At the SOGGA level, a sheet of HgTlF6 in P-1 (1 layer) (remark: doubtful: the average over energy may be far from the value at the Fermi level itself, and can even change the other way) shows a density of states within about 0.2 eV of the Fermi level of 0.560 states/eV per atom. At the DFT-r2SCAN level, a neutral vacant O site (Va_O) (site 2 of 8) in Cd₃Ga₂HfO₈ in Cm, no. 8 (28-atom cell, from the pure elements) shows a defect formation energy of 5.3 eV. At the vdW-DF2 level, the (001) surface plane of Ni₆Cu₅Al in Immm, no. 71 (16.0 Å film) (remark: doubtful: it includes the strain energy of another functional's geometry) shows a surface energy of 1.3 J/m2. According to DFT-r2SCAN, a neutral vacant Ge site (Va_Ge) (site 1 of 3) in SnGe₃C₂ in P3m1, no. 156 (24-atom cell) has a density of states within about 0.4 eV of the Fermi level of 0.205 states/eV per atom. At the r2SCAN+rVV10 level, Ti₂MnSe₆ in C2/m, no. 12 shows a volume of 22 Å³/atom. At the DFT-PBEsol level, a neutral Sr vacancy in Sr2ZrAlO6 in Fm-3m (30-atom cell) shows a density of states within about 0.4 eV of the Fermi level of 0.661 states/eV per atom. According to HSE12, neutral Ca on the Mg site (Ca_Mg) (14-fold site) in CaMg₆Cu₆ in P6/mmm, no. 191 (39-atom cell) has a density of states within about 0.4 eV of the Fermi level of 0.311 states/eV per atom. At the vdW-DF3-opt1 level, a (101) film of Sr2Sb2Te (about 12 Å thick (on the ordered crystal's own axes), with Nb for the outermost Sb) shows a work function of 3.0 eV. According to DFT-HSE06, the (001) surface of MoIr2 in Cmcm (10.9 Å film) has a work function of 5.0 eV. At the DFT-PBEsol level, BeZn₃Se₂S₂ in Cmm2, no. 35 shows a longitudinal speed of sound in a polycrystal of 5.190 km/s, a transverse speed of sound in a polycrystal of 2.816 km/s and an elastic Debye temperature of 348.6 K. According to MACE-MPA-0 (machine-learned potential), Rh₄Cu in I4/m, no. 87 (remark: without LO-TO splitting) has a top optical phonon of 185 cm-1. At the DFT-r2SCAN level, a (010) film of TiMo3 (about 9 Å thick ({110} on the underlying cubic axes), with Ta for the outermost Ti) shows a work function of 4.7 eV. According to DFT-PBEsol, Ga incorporated on the Si sublattice (Ga_Si) in HfSn₂SiO₈ in I4̄m2, no. 119 (1 in 4) has a substitution energy of 5.3 eV. According to DFT-PBEsol, neutral La on the Zr site (La_Zr) in LaZr₂Ir₂ in I4/mmm, no. 139 (25-atom cell, from the pure elements) has a defect formation energy of 1.3 eV. At the BEEF-vdW level, Mg incorporated on the Zr sublattice (Mg_Zr) in ZrS (zirconium monosulfide) in P4/nmm, no. 129 (25% Mg) shows a density of states within about 0.4 eV of the Fermi level of 0.344 states/eV per atom. At the DD-RSH-CAM level, Nb substituting for Cu in delafossite YCuO2 in R-3m (14.3% Nb) (remark: doubtful: the cells may differ in a second way, such as a distortion that only some of them made, so their differences needn't come from the stated change) shows a calculated widest gap near the Fermi level of 1.868 eV, a calculated gap between filled and empty levels of 1.868 eV and a largest spin moment on one atom of 0.854 μB. In the lab, undoped YCuO2 (phase not stated) shows an optical gap of 3.5 eV. At the SevenNet-l3i5 (machine-learned potential) level, F substituting for C (2-fold site) in Mg2C3 in P21/c (1 in 18) shows a substitution energy of 2.5 eV. According to DFT-PBEsol, the (100) surface plane of V₃W₂Mo₃ in Immm, no. 71 (7.7 Å film) has a density of states within about 0.2 eV of the Fermi level of 0.922 states/eV per atom. According to DFT-r2SCAN, Pb substituting for In in In3Te4 in P-43m (1 in 12) has a mean distance from the doped site to its 4 nearest neighbours of 3.151 Å and a change in volume per atom of 0.781 %. At the DFT-PBEsol level, the (100) surface of UCoP2 in P4/nmm (5.5 Å film) shows a density of states within about 0.2 eV of the Fermi level of 1.675 states/eV per atom, a spin polarisation near the Fermi level of 58.34 % and a largest spin moment on one atom of 1.831 μB. At the mBEEF level, Ca incorporated on the Mo sublattice (Ca_Mo) in wolframite-type nickel(II) molybdate (12.5% Ca) (remark: not the ground state) shows a calculated widest gap near the Fermi level of 0.474 eV and a calculated gap between filled and empty levels of 0.474 eV. As measured, undoped NiMoO4 (P2/c) has a band gap of 1.7 eV (polycrystal, 295 K, optical reflectance edge). At the r2SCAN+rVV10 level, the (112̄0) surface plane of CrMo₂CN₂ in P6̄m2, no. 187 (5.6 Å film) shows a work function of 4.6 eV. According to DFT-HSE06, the (110) surface plane of NiAl₄ in I4/mmm, no. 139 (7.8 Å film) (remark: doubtful: it includes the strain energy of another functional's geometry) has a surface energy of 1.4 J/m2. According to DFT-HSE06, a neutral Si vacancy (site 1 of 4) in SnGe11Si4 in P1 (32-atom cell) has a calculated gap between filled and empty levels of 0.000 eV.